Si2H6Zn in P21/c by r²SCAN -> calculated band gap 2.79 eV
ordered BiSe1.75S0.25 in Cm by optB88-vdW -> calculated band gap 0.75 eV
MnPd4Cu3Ni in Fmm2, at 2 GPa by HSE06 -> calculated band gap 0.00 eV
VCo3 in P63/mmc by HSE06 -> calculated band gap 0.00 eV
Co4Si in I4/m, no spin by GGA-PBEsol -> calculated band gap 0.00 eV
Cs3ClBr2 in P-3m1 by evGW0@r2SCAN -> calculated band gap 7.50 eV
Ti2Sn3S5Se5 in Cm, +4.5% biaxial strain in the (001) plane by PBE0 -> calculated band gap 1.28 eV
Hg2ZnSb2 in P3m1, -1% biaxial strain in the (0001) plane by HSE06 -> calculated band gap 0.00 eV
NiAs-type BaO in P63/mmc, -2.4% biaxial strain in the (11-20) plane, other dimensions held by r²SCAN -> calculated band gap 2.87 eV; vs experimental value: unstrained BaO (phase not stated): band gap = 3.98 eV (2 K, direct, at X)
HfVBr6 in P-31m, spins up-up-down by GW (G₀W₀@r2SCAN) -> calculated band gap 2.13 eV
SrCuSeF in P4/nmm, +1.5% biaxial strain in the (001) plane by r²SCAN -> calculated band gap 1.71 eV; vs experimental value: SrCuSeF (P4/nmm): band gap = 2.8 eV (film, UV-vis-NIR optical transmission)
ordered PbS0.5Te0.5 in R3m by vdW-DF -> calculated band gap 0.75 eV
LiLuPtGe in F-43m, on the lattice of LiLuNiGe by r²SCAN -> calculated band gap 1.23 eV
NbTiMoS6 in P3m1, +2% biaxial strain in the (0001) plane by HSE06+D3(BJ) -> calculated band gap 0.00 eV
AlB2N2P in P3m1 by r²SCAN -> calculated band gap 1.11 eV
Ba3ZnP2O in P4/mmm, at 3 GPa by PBEsol+U -> calculated band gap 0.27 eV
Au4Zn5 in I4/mmm by MS1 -> calculated band gap 0.00 eV
Rh10SnGe5 in Pm by HSE06 -> calculated band gap 0.00 eV
CdSe2 in Fm-3m by rSCAN -> calculated band gap 0.00 eV
C7H6P2 in P21 by TASK -> calculated band gap 2.85 eV
IrI3 in R-3 by rev-vdW-DF2 -> calculated band gap 1.20 eV; vs experimental value: IrI3 (C2/m): band gap = 1.49 eV (powder, 295 K, diffuse reflectance)
PbMgS2 in I-42d by HSE06 -> calculated band gap 1.82 eV
TlNbOBr4 in C2, +0.8% biaxial strain in the (010) plane by LDA -> calculated band gap 1.00 eV
Ti2WS2Se4 in P3m1 by LDA -> calculated band gap 0.00 eV